According to an estimate of Ce³⁺'s light (r²SCAN+U ΔSCF and a learned potential's force constants, scaled to measurement), Sr4Al6O13 in I-43m, cubic has a predicted energy of the 5d–4f luminescence of Ce³⁺ of 3.04 eV.

At the an estimate of Ce³⁺'s light (r²SCAN+U ΔSCF and a learned potential's force constants, scaled to measurement) level, SrAlSiN3 in Cc shows a predicted energy of the 5d–4f luminescence of Ce³⁺ of 2.34 eV.

According to an estimate of Ce³⁺'s light (PBEsol ΔSCF and a learned potential's force constants, scaled to measurement), Sr3CaZrO6 in R-3c, rhombohedral has a predicted energy of the 5d–4f luminescence of Ce³⁺ of 1.73 eV.

At the an estimate of Ce³⁺'s light (PBEsol ΔSCF and a learned potential's force constants, scaled to measurement) level, CsYSiS4 in P2_12_12_1, orthorhombic shows a predicted energy of the 5d–4f luminescence of Ce³⁺ of 2.67 eV.

At the an estimate of Ce³⁺'s light (PBEsol ΔSCF and a learned potential's force constants, scaled to measurement) level, calcium silicon nitride in P2_12_12_1, orthorhombic shows a predicted energy of the 5d–4f luminescence of Ce³⁺ of 2.48 eV.

According to an estimate of Ce³⁺'s light (r²SCAN+U ΔSCF and a learned potential's force constants, scaled to measurement), RbSrBO3 in P2_13, cubic has a predicted energy of the 5d–4f luminescence of Ce³⁺ of 2.60 eV.

According to an estimate of Ce³⁺'s light (r²SCAN+U ΔSCF and a learned potential's force constants, scaled to measurement), Gd3Si2O6Cl5 in C2/m has a predicted energy of the 5d–4f luminescence of Ce³⁺ of 3.37 eV.

At the an estimate of Ce³⁺'s light (r²SCAN+U ΔSCF and a learned potential's force constants, scaled to measurement) level, LiGd2SiB3O10 in P-1, triclinic shows a predicted energy of the 5d–4f luminescence of Ce³⁺ of 3.24 eV.